At the r2SCAN level, V2TcFe (Fm-3m) shows a largest atomic moment of 2.43 μB, a magnetisation of 0.21 T, a size of the spin polarisation at Fermi level of 39 % and a lead of parallel spins over the best other order of 22 meV per magnetic atom.
According to r²SCAN+U+rVV10, CuNi4O5 (P-1) has a largest atomic moment of 1.65 μB and a magnetisation of 0.00 T.
At the r²SCAN+U level, O7TaV3 (P1) shows a largest atomic moment of 1.53 μB, a magnetisation of 0.00 T and a lead of parallel spins over the best other order of -12 meV per magnetic atom.
According to r2SCAN, CaGeMn (P4/nmm) has a largest atomic moment of 3.91 μB, a magnetisation of 0.00 T and a lead of parallel spins over the best other order of -320 meV per magnetic atom. Measurements on it find an ordered moment of 3.34 μB (powder, for Mn, neutron diffraction).
At the r2SCAN level, Ga4NbO8 (C2/m) shows a largest atomic moment of 0.26 μB, a magnetisation of 0.00 T and a lead of parallel spins over the best other order of -22 meV per magnetic atom.
At the r²SCAN+U level, Mn5O18Ti4 (C2/m) (remark: the magnetic order is undecided) shows a largest atomic moment of 2.62 μB, a magnetisation of 0.38 T and a lead of parallel spins over the best other order of -8.3 meV per magnetic atom.
According to r2SCAN, MnTe (Pm-3m) has a largest atomic moment of 4.40 μB, a magnetisation of 0.00 T, a size of the spin polarisation at Fermi level of 0.00 % and a lead of parallel spins over the best other order of -141 meV per magnetic atom. Experimentally, MnTe (NiAs type, P63/mmc) has an ordered moment of 5 μB (for Mn).
According to r2SCAN, Mn3GaO6 (Ia-3) has a largest atomic moment of 3.24 μB, a magnetisation of 0.00 T and a lead of parallel spins over the best other order of -35 meV per magnetic atom.